Computed values

Sn4SiGe5 [No. 160]
functional: PBEsol
DOS within ~0.4 eV of EF: 0.140 states/eV per atom

ZnGePAs [No. 160]
functional: PET-MAD-S 1.6 (machine-learned potential)
B0: 65 GPa

GeSi3C4 (010) surface [No. 8], t_film = 4.3 Å
functional: PBE
mean NN distance: 1.717 Å
slab thickness between the outermost nuclei: 5.036 Å
minimum interatomic distance: 1.309 Å

Cd2SbPS6, neutral S-site vacancy (V_S) (3-fold site) in a sheet, 30-atom simulation cell
functional: PBE
calculated widest DOS gap near the Fermi level EF: 1.449 eV
calculated HOMO-LUMO energy gap ΔEHL: 1.449 eV

MgZnO2 [No. 31], neutral antisite Zn on the Mg sublattice (Zn_Mg), +2% biaxial strain in the (001) plane (hexagonal {0001}), 32-atom supercell, referenced to the pure elements
functional: PBEsol
defect formation energy: 2.45 eV

Si6GeC5 [No. 8]
functional: PBEsol
atomic volume: 12.2 Å³ per atom

ZrPtGe (110) surface [No. 216], t_film = 4.3 Å
functional: WC
EA: 3.68 eV

NaCuSe [No. 129]
functional: HSE06
calculated min. direct gap: 1.267 eV

Ru3Pt (100) surface [No. 44], t_film = 5.4 Å
functional: r2SCAN
remark: doubtful: it includes the strain energy of another functional's geometry
surface formation energy: 3.02 J/m^2

FeCo2 (11-20) surface [No. 187], t_film = 7.3 Å
functional: r2SCAN
DOS within ~0.2 eV of EF: 0.683 states/eV per atom
spin polarization near the Fermi level: -56.28 %
largest on-site spin moment: 3.123 μ_B

PbGeSi4N8 [No. 6]
functional: PBE+D3(BJ)
remark: doubtful
hole conductivity effective mass (directional harmonic mean): 2.097 m₀

Ge5Si3C2 (11-20) surface [No. 160], t_film = 3.6 Å
functional: PBEsol
mean NN distance: 2.042 Å
slab thickness between the outermost nuclei: 3.151 Å
minimum interatomic distance: 1.768 Å

Sb2Se3 [No. 62]
functional: HSE06+D3(BJ)
calculated Eg: 1.23 eV
observed: band gap = 1.2 eV (300 K)

AuAlTe2 (11-20) surface [No. 160], t_film = 4.5 Å
functional: PBEsol
EA: 3.54 eV

BN [No. 42]
functional: optB88-vdW
atomic volume: 8.9 Å³ per atom
observed: BN (F-43m): volume = 5.91 Å³/atom (diffraction)

BiVC2, free-standing 2D crystal
functional: PBEsol
remark: doubtful
ionization potential: 5.92 eV